Calculated properties

Calculations on alpha-Li3N (+1% equibiaxial strain in (0001), other strain components zero) with TASK yield a computed E_g of 1.85 eV. Experimentally, unstrained Li3N (P6/mmm) has a band gap of 2.2 eV (300 K). Calculations on rutile-type O2Si (under +1.2% shear between [001] and [100]) with GW (G0W0 from PBE) yield a computed smallest valence-to-conduction band gap at the same k-point of 7.546 eV. Measurements on unstrained O2Si (P42/mnm) find an optical gap of 8.75 eV (single crystal, 290 K, optical absorption threshold). Calculations on orthorhombic MnFePtPd intermetallic (space group No. 47) (fixed MnFePtNi cell) with r2SCAN+rVV10 yield a near-Fermi-level density of states (DOS, window half-width ≈ 0.4 eV) of 0.533 states/eV per atom and a largest local spin magnetic moment μ_spin of 3.609 Bohr magnetons. With revTPSS, we obtain for monoclinic Cl2CuFV (space group No. 12) (4.5 GPa) a net magnetization of 0.00 Bohr magnetons per atom.